CuAlCr4S8 (space group F-43m, no. 216), +1% equibiaxial strain in (111); PBE; largest on-site spin moment: 2.910 μB; E_strain: 1.696 meV atom⁻¹; average in-plane stress (σxx + σyy)/2 (tensile > 0): 1.652 GPa; vs measured: unstrained CuAlCr4S8 (F-43m): ordered moment = 2.2 μB (for Cr, 2 K, powder neutron diffraction)
BaLaV2O6 (space group P4/mmm, no. 123); r2SCAN; largest on-site spin moment: 1.370 μB